Calculated properties

* NaSbSSe (space group R3m), (11-20) surface, 10.2 Å film: HSE06@PBE computed Eg^dir 1.625 eV
* orthorhombic SnSe (space group Pnma), isolated sheet, 4L: hybrid DFT (HSE06) computed Eg^dir 1.351 eV; vs observed: bulk SnSe (Pnma): smallest direct gap = 1.3 eV
* monoclinic Cu2SnS3 (010), thickness t = 17.4 Å: HSEsol computed Eg^dir 0.737 eV
* ordered Zr0.5Ti0.5O2 (100) (space group I-4m2), thickness t = 7.8 Å: hybrid DFT (HSE06) computed Eg^dir 4.937 eV; vs observed: bulk Zr0.5Ti0.5O2 (alloy, Pbcn): band gap = 3.65 eV (diffuse reflectance at room temperature)
* SnPtS2Se2 (space group C2/m), isolated sheet, 2L: PBE+D3(BJ) computed Eg^dir 0.959 eV
* ScGe2SbS5 (space group P3m1), isolated sheet, 1-layer slab: DFT (r2SCAN) computed Eg^dir 0.974 eV
* Sb2SSeTe (space group R3m), isolated sheet, 2L: r2SCAN+rVV10 computed Eg^dir 0.661 eV
* GeSi5 (11-20) (space group P3m1), film thickness: 5.8 Å, termination: H: HSE06@PBE computed Eg^dir 2.151 eV
* BiSb (11-20) (space group R3m), thickness t = 4.5 Å: DFT (PBE) (remark: doubtful: the gap is so narrow that the bands may be crossed or inverted) computed Eg^dir 0.323 eV
* ZnSiP2 (11-20) (space group P3m1), thickness t = 7.5 Å: DFT (PBE) computed Eg^dir 0.980 eV; vs observed: bulk ZnSiP2 (chalcopyrite, I-42d): smallest direct gap = 2.98 eV (A transition, pseudodirect material)
* Na3Li3Cl4I2 (space group P2/m): HSE06@PBE computed Eg^dir 3.969 eV
* Pb3Cd2SeTe4 (11-20) (space group R-3m), thickness t = 6.6 Å: DFT (PBE) computed Eg^dir 0.293 eV